{"formula": "orthorhombic Y2Ru2GeSi", "sg": "Pmn21", "xc": "PET-OMat-S (machine-learned potential)", "remark": "without LO-TO splitting", "highest Γ-point phonon frequency [cm⁻¹]": 330}
{"formula": "orthorhombic Li2TiTa", "sg": "Pmm2", "case": "lattice parameters set to Li2ScTa values", "xc": "DFT (LDA)", "calculated band gap Eg [eV]": 0.00}
{"formula": "Pb3Cr2O7", "sg": "Cmc21", "xc": "PBE+U", "formation energy from the elements [eV per atom]": -1.76}
{"formula": "monoclinic InGa2AlO6", "sg": "Cm", "xc": "HSE06@PBE", "calculated band gap Eg [eV]": 3.83}
{"formula": "gamma-TiCu", "sg": "P4/nmm", "case": "at 6 GPa", "xc": "DFT (PBEsol)", "length of lattice vector a [Å]": 3.037, "unit-cell parameter c [Å]": 5.774, "ρ [g/cm3]": 6.949, "average distance from each atom to its closest neighbor [Å]": 2.534, "shortest Ti–neighbor distance in the first coordination shell [Å]": 2.573, "maximum distance from Ti to its first-shell neighbors [Å]": 3.087, "expt.": "TiCu (amorphous) at ambient pressure: density = 6.25 g/cm³; TiCu (γ, B11, P4/nmm) at ambient pressure: a = 3.11, c = 5.89 Å"}
{"formula": "orthorhombic Fe2CuNi5", "sg": "Pmmm", "case": "+1% biaxial strain parallel to (001), zero out-of-plane strain", "xc": "DFT (PBE)", "mean density of states in a window of roughly ±0.2 eV centred on EF [states/eV per atom]": 0.773, "spin polarisation near the Fermi level [%]": -54.37, "largest single-site spin moment (m_max) [μ_B]": 2.941, "elastic strain energy [meV/atom]": 2.653, "half-trace of the in-plane stress tensor (compression negative) [GPa]": 3.767}
{"formula": "orthorhombic titanium orthosilicate", "sg": "Cmmm", "case": "+1.5% isotropic strain within the (001) plane", "xc": "DFT (LDA)", "softest optical mode frequency at q = 0 (negative if unstable) [cm⁻¹]": 79.39}
{"formula": "cubic ZrAu", "sg": "Pm-3m", "xc": "DFT (PBEsol)", "mean atomic volume [Å^3/atom]": 19.4}
{"formula": "orthorhombic AgSn", "sg": "Pmmn", "xc": "DFT (PBE)", "softest optical mode frequency at q = 0 (negative if unstable) [cm⁻¹]": 37.90}
{"formula": "hexagonal CaAgAs", "sg": "P-62m", "case": "-1.6% isotropic strain within the (0001) plane", "xc": "DFT (PBE)", "mean atomic volume [Å^3/atom]": 21.4, "expt.": "unstrained CaAgAs (P-62m): volume = 21.32 Å³/atom (diffraction)"}
{"formula": "trigonal ZrPtSe4", "sg": "P-3m1", "case": "+1.6% isotropic strain within the (0001) plane", "xc": "GFN1-xTB (tight binding)", "remark": "doubtful: it relaxed to a cell whose proportions differ from the given one's by over 8%", "mean atomic volume [Å^3/atom]": 21.4}
{"formula": "rhombohedral In3Al2As5", "sg": "R3m", "case": "+2% biaxial strain parallel to (0001), zero out-of-plane strain", "xc": "PET-OMAD-S+D3(BJ) (machine-learned potential)", "elastic strain energy [meV/atom]": 9.305, "half-trace of the in-plane stress tensor (compression negative) [GPa]": 2.770}
{"formula": "tetragonal yttrium niobate", "sg": "P-4m2", "case": "under an applied pressure of 3 GPa", "xc": "DFT (PBEsol)", "calculated Eg (direct) [eV]": 2.126, "expt.": "YNbO4 (monoclinic fergusonite, C2/c) at ambient pressure: band gap = 4.55 eV (powder, UV-vis diffuse reflectance)"}
{"formula": "ε-iron", "case": "+0.5% isotropic strain within the (0001) plane", "xc": "DFT (PBEsol)", "remark": "without LO-TO splitting", "highest Γ-point phonon frequency [cm⁻¹]": 342}
{"formula": "cubic HfTa3C4", "sg": "Pm-3m", "case": "+2% isotropic strain within the (111) plane", "xc": "RPBE", "mean atomic volume [Å^3/atom]": 12.0}
{"formula": "orthorhombic W2CrMoO12", "sg": "Imm2", "xc": "DFT (PBE)", "calculated Eg (direct) [eV]": 0.431}
{"formula": "hexagonal NiAl7", "sg": "P-6m2", "xc": "PET-OMat-S (machine-learned potential)", "formation energy from the elements [eV per atom]": -0.08}
{"formula": "orthorhombic TiMoNi2Si2", "sg": "Pmc21", "xc": "SevenNet-0 (machine-learned potential)", "remark": "without LO-TO splitting", "highest Γ-point phonon frequency [cm⁻¹]": 372}
{"formula": "orthorhombic AgBiPCl", "sg": "Pmn21", "xc": "PBE+D3(BJ)", "mean atomic volume [Å^3/atom]": 23.2}
{"formula": "hexagonal TaCu", "sg": "P-6m2", "xc": "DFT (LDA)", "bulk modulus [GPa]": 189}
{"formula": "monoclinic PtNi3Ge4", "sg": "Pm", "case": "+1% isotropic strain within the (100) plane", "xc": "DFT (r2SCAN)", "mean density of states in a window of roughly ±0.2 eV centred on EF [states/eV per atom]": 0.351}
{"formula": "V2SiN2S2", "sg": "P-6m2", "case": "-0.8% biaxial strain in the (0001) plane", "xc": "MACE-MPA-0 (machine-learned potential)", "elastic strain energy [meV/atom]": 1.761, "half-trace of the in-plane stress tensor (compression negative) [GPa]": -3.093}
{"formula": "tetragonal GaAl2P3", "sg": "I-4m2", "case": "+2% biaxial strain parallel to (100), zero out-of-plane strain", "xc": "PBE0@PBE", "calculated Eg (direct) [eV]": 3.194}
{"formula": "trigonal Ga2AlP2Sb", "sg": "P3m1", "xc": "PET-MAD-S 1.6 (machine-learned potential)", "mean atomic volume [Å^3/atom]": 23.0}